Computed values

Formula  Symmetry  System  Functional  Remark  Volume [Å³ per atom]  observed
As1 B2 In2 N3  P3m1, no. 156  -  vdW-DF-cx  -  13  -
Ba4 Ge3 Si1  Cm, no. 8  ε_[010] = -0.8%, uniaxial  r²SCAN  -  33  -
Pd8 Zr1  I4/mmm, no. 139  P = 8 GPa  GGA-PBEsol  -  14  -
γ′-TiCo3  -  -  r²SCAN  doubtful  12  volume = 11.38 Å³/atom (diffraction)
Cu1 Ge4 Lu2 Rh1  Amm2, no. 38  ε_[010] = -2%, uniaxial  GGA-PBEsol  -  18  -
Mo2 Se8 Ti1 W1  P3m1, no. 156  ε_[11-20] = +1.2%, uniaxial  HSE06+D3(BJ)  -  19  -
sulphur (S)  P4_2/mnm, no. 136  -  vdW-DF-cx  doubtful: the k-mesh, or the interpolation on it, may be too coarse  22  S (Fddd): volume = 25.78 Å³/atom (diffraction)
Co2 Ir12 Ni1  I4/m, no. 87  (001)-plane biaxial strain: +0.8%  r²SCAN  doubtful  14  -
La2 Lu1 O9 Y3  P3m1, no. 156  (10-10)-plane biaxial strain: +0.8%  HSE06  -  14  -
lithium hexahydridoplatinate(IV) (Li2PtH6)  Fm-3m, no. 225  ε_[110] = -2%, uniaxial  LDA  -  8  -
Mn1 Ni3 S4  P-43m, no. 215  -  GGA-PBEsol  -  16  -
Ga3 Ni1 Y4  Imm2, no. 44  -  GGA-PBEsol  -  22  -
Lu2 O5 Sr2  P4/mmm, no. 123  -  SOGGA  -  16  -
Bi1 P2 Sc3  P6_3/mmc, no. 194  -  r²SCAN  -  21  -
Ru3CoNiAl5  P4mm  at 4 GPa  r2SCAN+rVV10  -  12  -
Co2 Ni3 Pt1 Sn6  Pm, no. 6  -  r²SCAN  -  17  -
Al8 As3 Sb5  R3m, no. 160  P = 2 GPa  PET-MAD-S 1.6 (machine-learned potential)  -  26  -
L12 Pt3Ag  -  ε_[110] = +1%, uniaxial  GGA-PBEsol  -  15  unstrained Pt3Ag (Pm-3m): volume = 14.83 Å³/atom (diffraction)
Pt2Si3  P-4c2  -  r²SCAN  -  15  -
Co2 Mn1 Pb1  Fm-3m, no. 225  ε_[001] = -0.75%, uniaxial  GGA-PBEsol  -  13  -
Al2 Hf1 Ti2 Zn2  Cm, no. 8  Cm chemical order, 50% hetero-pairs  r²SCAN  -  16  -
La3Ru2Sn3  C2/m  -  HSE06  -  26  -
Al2 La2 Mg1 Zn1  Immm, no. 71  -  PET-MAD-S 1.6 (machine-learned potential)  -  25  -
Ru2 Ta1 Ti1  P4/mmm, no. 123  -  r²SCAN  -  15  -